{"formula": "Si5CGe4", "sg": "Imm2", "xc": "DFT (PBEsol)", "atomic volume [Å3/atom]": 18.5}
{"formula": "tetragonal Ga4InAsP4", "sg": "I-4, no. 82", "xc": "PET-OMat-S+D3(BJ) (machine-learned potential)", "atomic volume [Å3/atom]": 21.7}
{"formula": "orthorhombic W2NbTaS8", "sg": "Pmm2, no. 25", "xc": "r2SCAN+D3(BJ)", "atomic volume [Å3/atom]": 18.7}
{"formula": "trigonal GaAl3As2Sb2", "sg": "P3m1, no. 156", "xc": "DFT (LDA)", "atomic volume [Å3/atom]": 25.2}
{"formula": "bcc iron", "expt.": "volume = 11.76 Å³/atom (298 K, diffraction)", "xc": "DFT (PBE)", "atomic volume [Å3/atom]": 11.4}
{"formula": "Ag4AlGa3O8", "sg": "R-3m", "xc": "DFT (PBEsol)", "atomic volume [Å3/atom]": 11.7}
{"formula": "zinc-blende tin carbide", "xc": "DFT (r2SCAN)", "atomic volume [Å3/atom]": 16.1}
{"formula": "1T-platinum diselenide", "sg": "P-3m1, no. 164", "expt.": "volume = 20.18 Å³/atom (diffraction)", "xc": "PBE+D3(BJ)", "atomic volume [Å3/atom]": 19.7}
{"formula": "orthorhombic ZnMg3Se4", "sg": "Cmmm, no. 65", "xc": "PET-OMAD-S (machine-learned potential)", "atomic volume [Å3/atom]": 19.8}
{"formula": "LiSc2AuO4", "sg": "C2/m", "xc": "DFT (PBE)", "atomic volume [Å3/atom]": 13.6}
{"formula": "trigonal Cd2AsBr", "sg": "P3m1, no. 156", "xc": "DFT (PBE)", "atomic volume [Å3/atom]": 33.1}
{"formula": "monoclinic GeHf2N4", "sg": "P21/m, no. 11", "xc": "PET-MAD-S 1.6+D3(BJ) (machine-learned potential)", "atomic volume [Å3/atom]": 14.5}
{"formula": "cubic BaCs3", "sg": "Fm-3m, no. 225", "xc": "PET-OMat-S (machine-learned potential)", "atomic volume [Å3/atom]": 97.6}
{"formula": "orthorhombic CoDySi", "sg": "Pnma, no. 62", "expt.": "volume = 16.86 Å³/atom (diffraction)", "xc": "DFT (PBE)", "atomic volume [Å3/atom]": 16.4}
{"formula": "trigonal InAlAg2O4", "sg": "P-31m, no. 162", "xc": "DFT (PBEsol)", "atomic volume [Å3/atom]": 12.7}
{"formula": "orthorhombic SnHfSi2O8", "sg": "Fmm2, no. 42", "xc": "DFT (PBEsol)", "atomic volume [Å3/atom]": 23.2}